DFT results

Within PBEsol, Ti₂Sn (P6₃/mmc) (ε_[112̄0] = -3%, uniaxial) is found to have a cell volume per atom of 17.5 Å³/atom. Experimentally, unstrained Ti2Sn (P63/mmc) has a volume of 17.81 Å³/atom (diffraction).

Within r²SCAN, TaSbRh₆ (P4/mmm) (ε_[110] = -1.2%, uniaxial) is found to have a cell volume per atom of 14.7 Å³/atom.

Within MACE-MPA-0+D3(BJ) (machine-learned potential), C₄H₄O₂ (P2₁) (2 GPa) is found to have a cell volume per atom of 9.3 Å³/atom. In the lab, C4H4O2 (P21) at ambient pressure shows a volume of 10.46 Å³/atom (154 K, diffraction).

hemusite (Cu₆SnMoS₈) (8 GPa) was studied in PBEsol, where its cell volume per atom equals 17.4 Å³/atom.

zinc(II) oxide (R3m) (-1% equibiaxial strain in (101̄0)) was studied in r²SCAN, where its cell volume per atom equals 11.8 Å³/atom. As measured, unstrained ZnO (P63mc) has a volume of 11.90 Å³/atom (293 K, diffraction).

Hf₅Cd₃ (P4/mmm) was studied in N12, where its cell volume per atom equals 21.0 Å³/atom.

Within PBEsol, Fe₄CoGe₂ (R3̄m) is found to have a cell volume per atom of 11.4 Å³/atom.

Pb₄ZnSeTe₄ (I4/mmm) was studied in WC, where its cell volume per atom equals 31.2 Å³/atom.

Within HSE06, Ca₂PdPt₅Al₄ (Cmmm) is found to have a cell volume per atom of 17.7 Å³/atom.

Within modified Tersoff (force field), open-framework elemental silicon (Si24) (Cmcm) (ε_[001] = +0.8%, uniaxial) is found to have a cell volume per atom of 22.0 Å³/atom. In the lab, unstrained Si (Fd-3m) shows a volume of 20.02 Å³/atom (298 K, diffraction).

ScTiCo2 (P4/mmm) was studied in PBEsol, where its cell volume per atom equals 13.7 Å³/atom.

Within r²SCAN, YPdGa (P-62m) (-2.4% biaxial strain in the (0001) plane) is found to have a cell volume per atom of 19.4 Å³/atom.

Pd2CuGa (P4/mmm) was studied in mBEEF, where its cell volume per atom equals 13.5 Å³/atom.

Within r²SCAN, Li₂YSbS₄ (I4̄m2) is found to have a cell volume per atom of 20.3 Å³/atom.

hP12-tungsten diboride (P6₃/mmc) was studied in LDA, where its cell volume per atom equals 8.9 Å³/atom. In experiments on it, the volume is 8.91 Å³/atom (diffraction).

Within HSEsol, AgAlSiO₄ (I4̄) is found to have a cell volume per atom of 13.3 Å³/atom.

Within SevenNet-l3i5+D3(BJ) (machine-learned potential), InGa₆As₃Sb₄ (R3m) (-3% equibiaxial strain in (0001)) is found to have a cell volume per atom of 25.7 Å³/atom.

GaIn₃N₄ (Imm2) was studied in SevenNet-l3i5 (machine-learned potential), where its cell volume per atom equals 14.5 Å³/atom.

Within r²SCAN, FeCoSi (P6₃/mmc) (remark: doubtful) is found to have a cell volume per atom of 11.1 Å³/atom.

Ti₂Ru₇ (Fmmm) (ε_[001] = +0.5%, uniaxial) was studied in CHGNet 0.3.0 (machine-learned potential), where its cell volume per atom equals 14.9 Å³/atom.

Within GFN1-xTB (tight binding), In₂PAs (P6̄m2) (remark: doubtful: it relaxed to a cell whose proportions differ from the given one's by over 8%) is found to have a cell volume per atom of 19.9 Å³/atom.

NdMgPO (R3̄m) was studied in PBEsol, where its cell volume per atom equals 18.3 Å³/atom.

Ga₂AsBi (I4̄2d) was studied in HSE06, where its cell volume per atom equals 27.1 Å³/atom.

Co₂Pt₃Pd₂ (C2/m) (ferromagnetic (010) planes stacked antiferromagnetically) was studied in r²SCAN (remark: doubtful: the cell isn't fully relaxed), where its cell volume per atom equals 14.4 Å³/atom.